Calculated properties

compound	symmetry	case	experiment	method	result
MoSSe	Pm	-	-	r2SCAN+D3(BJ)	hole eff. mass (directional harmonic avg.) 0.818 m_e
orthorhombic ZnGeN2	-	-1% uniaxial strain along [001]	unstrained ZnGeN2 (Pna21): volume = 11.40 Å³/atom (diffraction)	r2SCAN meta-GGA	volume per atom 11.3 Å^3/atom
SrCaTe4	P4/nbm, No. 125	-0.8% uniaxial strain along [110]	-	r2SCAN meta-GGA	energy difference ΔE with respect to the unstrained lattice 0.677 meV per atom; uniaxial stress σ (positive in tension) -0.782 GPa
AgZnBi	Cmcm	-	-	rev-vdW-DF2	volume per atom 22.4 Å^3/atom